Calculated properties

formula	space group	system	method	remark	result	experimental value
LaMgPtGe2	I-4m2	-	WC	doubtful: it includes the strain energy of another functional's geometry	formation enthalpy -0.8 eV per atom	-
TaP (tantalum phosphide)	Pnma	-	SCAN+rVV10	-	average volume per atom 16 Å3/atom	-
ordered PbSe0.5Te0.5	C2/m	-	GGA-PBEsol	-	average volume per atom 31 Å3/atom	-
cubic sodium antimonide	-	-	PBEsol+D3(BJ)	-	calculated energy band gap 0.4 eV	Na3Sb (hexagonal, P63/mmc): band gap = 1.1 eV (n-type photocathode)
Au2InZn3	P-4m2	fixed Au2InAl3 cell	GGA-PBEsol	-	DOS within ~0.2 eV of E_F 0.340 states/eV per atom; ħω_p (directional average) 8.028 eV; intraband plasma energy for polarisation parallel to the basal plane 8.069 eV; ω_p ∥ c 7.946 eV; orientationally averaged ρλ figure of merit 9.106 10⁻¹⁶ Ω m²; ρλ perpendicular to the c-axis 8.993 10⁻¹⁶ Ω m²	-
MgCdZr2Zn2	Imma	-	AM05	-	DOS within ~0.4 eV of E_F 0.552 states/eV per atom	-
TaIr	Cmcm	-	PBEsol+SOC	doubtful: it includes the strain energy of another functional's geometry	energy relative to the P4/mmm phase 26.93 meV atom⁻¹	-
alpha-V2O5	Pmmn	+1.5% biaxial strain in the (100) plane	r2SCAN meta-GGA	without LO-TO splitting	top zone-centre optical mode 1057 1/cm	unstrained V2O5 (Pmmn): highest zone-centre phonon = 992 cm⁻¹ (Raman spectroscopy)
Cu2ZnZrSe4	I-42m	-	optB88-vdW	-	electron band mass 0.61 m_e	-
ScZrRuCu	F-43m	-	r2SCAN meta-GGA	-	average volume per atom 17 Å3/atom	-
ScGa2AlN4	P2/m	-	GGA-PBEsol	-	formation enthalpy -0.9 eV per atom	-
Mo2PtNi	Cmmm	-	MACE-MPA-0 (machine-learned potential)	-	Voigt–Reuss–Hill shear modulus 112.5 GPa; Young's modulus E in the Hill approximation 295.9 GPa; ν_H 0.315; v_L (polycrystal) 5.705 km/s; transverse elastic wave velocity in the polycrystal 2.963 km/s; Debye temperature (elastic) 405.4 K	-
rock-salt cadmium sulphide	-	+1% equibiaxial strain in (111)	GGA-PBEsol	-	total energy per atom referenced to zero strain 1.573 meV atom⁻¹; avg. in-plane stress (+ = tension) 1.293 GPa	-
Pt5Zn	P4/mmm	-	GGA-PBEsol	-	stiffness matrix element C33 314.2 GPa; stiffness matrix element C44 79.79 GPa; ħω_p (directional average) 6.421 eV; intraband plasma energy for polarisation parallel to the basal plane 7.122 eV; ω_p ∥ c 4.716 eV; orientationally averaged ρλ figure of merit 6.312 10⁻¹⁶ Ω m²	-
NbRuIr2	P4/mmm	-	GGA-PBEsol	-	orientationally averaged ρλ figure of merit 7.587 10⁻¹⁶ Ω m²; ρλ perpendicular to the c-axis 8.095 10⁻¹⁶ Ω m²; ρλ along the c-axis 6.741 10⁻¹⁶ Ω m²; ν_H 0.256; v_L (polycrystal) 5.951 km/s; transverse elastic wave velocity in the polycrystal 3.406 km/s	-
Sn2Sb2STe4	P-3m1	-	PBE0	-	calculated minimum direct energy gap 0.979 eV	-